First-principles data

According to DFT (PBE), matlockite PbFCl has a mean electron effective mass of 0.44 electron masses.

At the DFT (PBEsol) level, M'-YTaO<sub>4</sub> shows a shear modulus (Hill average) of 74.38 GPa, a Young's modulus (Hill average) of 192.6 GPa, a Poisson's ratio (Hill average) of 0.295, a longitudinal speed of sound in a polycrystal of 5.788 km/s, a transverse speed of sound in a polycrystal of 3.122 km/s and an elastic Debye temperature of 451.8 K. In the lab, YTaO4 (P2/c) shows a Young's modulus of 182 GPa (film, nanoindentation).

At the PET-OMAD-S (machine-learned potential) level, B3 BeS (remark: without LO-TO splitting) shows a highest zone-center phonon frequency of 573 cm⁻¹.

At the r2SCAN meta-GGA level, GaAlN2 (R3m) (+1.6% biaxial strain in the (0001) plane) shows a volume of 11.2 Å³ per atom.

At the rSCAN level, Li2AuGe (F-43m) shows a density of states within about 0.2 eV of the Fermi level of 0.249 states/eV per atom and a mean Fermi velocity of 10.07 10⁵ m/s.

According to DFT (PBEsol), NaGe2 (P-3m1) has a lowest optical phonon at the zone centre (negative if imaginary) of 108.4 cm⁻¹.

According to r2SCAN meta-GGA, hcp Y (P6<sub>3</sub>/mmc) (+1.5% biaxial strain in the (11-20) plane, other dimensions held) has an electron-phonon coupling constant λ of 0.690 and an electrons' mean free path at 300 K of 1.947 nm. Measurements on unstrained Y (α, P63/mmc) find an electron–phonon coupling constant of 0.3.

According to r2SCAN meta-GGA, TiSiC2 (P-4m2) has a volume of 11.8 Å³ per atom.